Simulation summary

## VLa3O6 (No. 36)
r2SCAN+U results
atomic volume: 16.0 Å³ per atom

## AuNi4Sc (No. 216)
r2SCAN meta-GGA results
remark: the magnetic order is undecided
magnetization M: 0.21 μB/atom

## MgBe2Se3 (Cc)
r2SCAN+rVV10 results
theoretical density: 3.91 g cm⁻³
signed distance to the hull of all other phases (positive above): 56 meV atom⁻¹
atomization energy per atom: 4.01 eV atom⁻¹

## rocksalt TiC
OFR2 results
E_form: -1.03 eV atom⁻¹
experiment: formation enthalpy = -184.1 kJ/mol (NaCl type, 298 K)

## MgCrVO4 (Imma), start: r²SCAN
spin-polarised G0W0@r2SCAN results
r²SCAN-based G₀W₀ offset of the lowest unoccupied d level above the conduction band edge: 0.00 eV

## V3SnO9 (No. 9)
r2SCAN+U results
E_form: -2.22 eV atom⁻¹

## ZnTc2Zr3(10-13) slab (No. 164)
r2SCAN meta-GGA results
workfunction: 3.99 eV

## ordered Mg0.25Zn0.75Te (No. 121)
GW (G0W0@HSE06) results
theoretical VBM–CBM gap: 2.99 eV
experiment: Mg0.25Zn0.75Te (alloy, F-43m): band gap = 2.4 eV (UV-vis-NIR transmittance)